First-principles data

compound & space group & system & theory & remark & result & experiment \\
\hline
SiO$_{2}$ (silicon(IV) oxide) & Cc, #9 & -2.4% axial strain in the [010] direction & BKS (force field) & doubtful: it relaxed to a cell whose proportions differ from the given one's by over 8% & volume 14.2 Å³/atom & unstrained SiO2 (Cc): volume 14.74 Å³/atom (diffraction) \\
ordered Cd$_{0.5}$Mg$_{0.5}$S$_{0.75}$Se$_{0.25}$ & P3m1, #156 & - & PBE0 & - & theoretical smallest direct gap 3.617 eV & - \\